First-principles data

Within PBEsol, Bi2 Ni3 Sn2 (space group C2/m, no. 12) (ε_biax = -3% in the (010) plane) (remark: doubtful: the k-mesh, or the interpolation on it, may be too coarse) is found to have an electronic DOS in a window of about ±0.2 eV centered on the Fermi energy of 0.440 states/eV per atom.
Within Stillinger-Weber (force field), Cd1 S1 Se1 Zn1 (space group Pmm2, no. 25) is found to have an atomic volume of 24 Å^3/atom.
CuI (space group P4/nmm) (+2% uniaxial strain along [110]) was studied in PBE+D3(BJ), where its ⟨ε_⊥⟩ equals -0.892 %.
Within PBE, Al1 Cr4 Cu1 S8 (space group F-43m, no. 216) (ε_biax = -1% in the (111) plane) is found to have a lattice parameter a of 9.921 angstrom, a crystallographic density D_x of 3.776 g/cm3, an average distance from each atom to its closest neighbor of 2.310 angstrom, a shortest S–neighbor distance in the first coordination shell of 2.282 angstrom, a maximum first-shell S–neighbour separation r_max of 2.443 angstrom and a strain component in the direction normal to (111) of 0.767 %. When unstrained Al1 Cr4 Cu1 S8 (cubic breathing pyrochlore (A-site ordered spinel), F-43m) is measured, a = 9.903 Å (25 K, powder XRD).
Cr4 Fe1 Li5 O10 (space group R-3m, no. 166) was studied in PBE+U, where its magnetic moment per atom equals 0.8 μ_B/atom.
F2 Nb1 S1 (space group P4/mmm, no. 123) was studied in SevenNet-l3i5 (machine-learned potential), where its atomic volume equals 20 Å^3/atom.
Al1 Co1 (space group P213, no. 198) was studied in SCAN, where its computed bandgap equals 0.0 eV. When Al1 Co1 (Pm-3m) is measured, the band gap is 0 eV (metallic, no gap).
CaCo2SnO6 (space group R32) was studied in PBEsol, where its lattice parameter a equals 5.263 angstrom, its cell length c equals 12.25 angstrom, its crystallographic density D_x equals 6.317 g/cm3 and its average distance from each atom to its closest neighbor equals 1.940 angstrom.
L12 Ag3In was studied in PBEsol, where its bulk modulus B equals 104 GPa.
monoclinic CaC2-II was studied in PET-OMat-S (machine-learned potential), where its atomic volume equals 16 Å^3/atom. In the lab, CaC2 (P-1) shows a volume of 16.32 Å³/atom (diffraction).
ScInYN3 (space group C2/m) was studied in LDA, where its electron band mass equals 0.29 mₑ.
Ge2 In1 O5 Sb1 (space group P3m1, no. 156) was studied in rev-vdW-DF2, where its E_f equals -1.1 eV/atom.
Co1 Fe2 Mn2 (space group Cm, no. 8) (under biaxial strain of +3.6% in the (001) plane, other dimensions fixed) was studied in r2SCAN, where its electronic DOS in a window of about ±0.2 eV centered on the Fermi energy equals 1.085 states/eV per atom, its spin polarization around the Fermi energy equals -17.19 % and its largest atomic spin magnetic moment equals 2.902 Bohr magnetons.
H2 O4 Y1 Yb1 (space group Pm, no. 6) (lattice parameters set to LaYH2O4 values) was studied in PBEsol, where its average distance from each atom to its closest neighbor equals 1.635 angstrom and its average distance from the Yb site to its 7 nearest neighbors equals 2.366 angstrom.
Within PBE, C2 Cs2 Pt1 (space group P-3m1, no. 164) is found to have a crystallographic density D_x of 5.341 g/cm3, an average distance from each atom to its closest neighbor of 2.257 angstrom, a lattice parameter a of 5.765 angstrom, a cell length c of 5.238 angstrom and an average distance from the Cs site to its 3 nearest neighbors of 3.374 angstrom. In experiments on C2 Cs2 Pt1 (P-3m1), a = 5.63, c = 5.229 Å (diffraction).
ordered TiSi0.5Ge0.5 (space group Pmmm, no. 47) was studied in LDA, where its atomic volume equals 15 Å^3/atom.
Within PBE, Ge1 Si1 W1 (space group I4mm, no. 107) is found to have a lattice parameter a of 3.287 angstrom, a cell length c of 8.081 angstrom, a crystallographic density D_x of 10.82 g/cm3 and an average distance from each atom to its closest neighbor of 2.648 angstrom.
Ge1 O6 Si2 (space group C222, no. 21) (under biaxial strain of +1.6% in the (001) plane, other dimensions fixed) was studied in HSE06@PBE, where its computed bandgap equals 6.4 eV.
Cd3 Hg1 S3 Se1 (space group P3m1, no. 156) was studied in HSE06@PBE, where its computed smallest direct gap equals 1.318 eV.
Ba1 Ca1 O6 Ti2 (space group P4/mmm, no. 123) (ordered, space group P4/mmm, 67% unlike pairs) was studied in PBEsol, where its computed bandgap equals 1.8 eV.
Ti3Co3GeSi2 (space group P-6) (-1.2% uniaxial strain along [1-100]) was studied in LDA, where its lattice parameter a equals 5.912 angstrom, its cell length c equals 3.651 angstrom, its crystallographic density D_x equals 6.702 g/cm3, its average distance from each atom to its closest neighbor equals 2.365 angstrom, its shortest Si–neighbor distance in the first coordination shell equals 2.266 angstrom and its maximum first-shell Si–neighbour separation r_max equals 2.565 angstrom.
Within PBE+D4, Ba1 Hg1 (space group Pm-3m, no. 221) (ε_biax = -1% in the (001) plane) is found to have an electronic DOS in a window of about ±0.2 eV centered on the Fermi energy of 0.692 states/eV per atom, a mean Fermi velocity ⟨v_F⟩ of 6.734 10⁵ m/s, an energy difference ΔE with respect to the unstrained lattice of 1.140 meV/atom and an average in-plane normal stress (+ tensile, − compressive) of -0.516 GPa.
Within PBEsol, zinc blende Sn0.5Ge0.5 (remark: doubtful) is found to have an electronic DOS in a window of about ±0.2 eV centered on the Fermi energy of 0.047 states/eV per atom.
Within r²SCAN+D3(BJ), rutile TiO2 (space group P42/mnm) is found to have an atomic volume of 10 Å^3/atom. Measurements on it find a volume of 10.41 Å³/atom (diffraction).
Within PBE, MnFePtNi9 (space group P4mm) is found to have a lattice parameter a of 3.593 angstrom, a cell length c of 10.78 angstrom, a crystallographic density D_x of 9.953 g/cm3 and an average distance from each atom to its closest neighbor of 2.513 angstrom.
MoReS2Te2 (space group P3m1) was studied in PBE+D3(BJ), where its lattice parameter a equals 3.285 angstrom, its cell length c equals 12.86 angstrom, its crystallographic density D_x equals 8.311 g/cm3 and its average distance from each atom to its closest neighbor equals 2.506 angstrom.
Within MS2, NiAs-type MnSb (space group P63/mmc, no. 194) (antiferromagnetic order between adjacent (10-10) planes) (remark: doubtful: it includes the strain energy of another functional's geometry) is found to have an energy difference ΔE with respect to the ferromagnetically initialised state of 55.55 meV per Mn atom.
Cl2 Fe1 (space group R-3m, no. 166) was studied in LDA, where its computed bandgap equals 0.0 eV.
Cd1 In8 Ni1 (space group C222, no. 21) was studied in PBEsol, where its atomic volume equals 24 Å^3/atom.
Within PET-MAD-S 1.6 (machine-learned potential), Hf1 O4 W1 (space group P4/mmm, no. 123) (ε_biax = +1% in the (110) plane) is found to have an atomic volume of 10 Å^3/atom.
Within PBE, CaC2-type BaO2 (ε_biax = -1.6% in the (100) plane) is found to have a computed smallest direct gap of 2.215 eV.
Within PBE, Mo (space group Im-3m) is found to have an atomic volume of 16 Å^3/atom. Experiment gives it a volume of 15.59 Å³/atom (diffraction).